DFT results

HSE06 run on cesium rubidium mercury fluoride (CsRb3Hg2F4) in P4mm, tetragonal finished: calculated min. direct gap = 2.24 eV
r2SCAN run on PdRhTe in Pnma finished: formation energy = -0.30 eV/atom
r2SCAN run on lithium zirconium nitride (Li2ZrN2) in P-3m1, trigonal finished: formation energy = -1.31 eV/atom
r2SCAN run on Cs2Au2Sb in P-3m1 finished: average volume per atom = 40.0 Å³/atom
r²SCAN+rVV10 run on potassium cadmium hafnium fluoride (KCdHfF7) in Cmcm, orthorhombic finished: average volume per atom = 15.4 Å³/atom
r2SCAN run on KClO3 phase II in R3m, rhombohedral finished: calculated min. direct gap = 5.53 eV; vs expt.: KClO3 (P21/m): band gap 8.0 eV (reflection and photoemission yield spectra)
HSE06 run on PbFCl-type LaSeF in P4/nmm, tetragonal finished: calculated min. direct gap = 1.93 eV, mass per unit volume = 6.38 g/cc; vs expt.: band gap 2.3 eV (powder, diffuse reflectance)
r2SCAN run on Rb2KAu7 intermetallic in Cmmm, orthorhombic finished: average volume per atom = 27.2 Å³/atom